crystal  symmetry  system  theory  result  lab value
BiCo₂O₆  No. 162  -  r²SCAN+U  bulk modulus 192 GPa  -
ordered GaSb₀.₅As₀.₅  No. 122  -  DFT-HSE06  computed band gap 1.1 eV  GaSb0.5As0.5 (alloy, F-43m): band gap = 0.81 eV
LiZn₂GaSe₄  No. 121  (102) facet  DFT-r2SCAN  ionization energy 6.0 eV  -
Ga₂AlN₃  No. 44  -  evGW0  computed band gap 4.4 eV  Ga2AlN3 (alloy, P63mc): band gap = 4.09 eV (film, photoluminescence peak)
V₃AsTe₃  No. 176  -  r²SCAN+rVV10  formation energy -0.6 eV/atom  -
Zr₅S₂  No. 15  (111̄) facet  DFT-r2SCAN  surface energy 1.5 J/m2  -
TiVP  Pnma  -  r²SCAN+rVV10  formation energy -0.9 eV/atom  -
ScZrSb  No. 139  no spin  DFT-r2SCAN  formation energy -0.7 eV/atom  -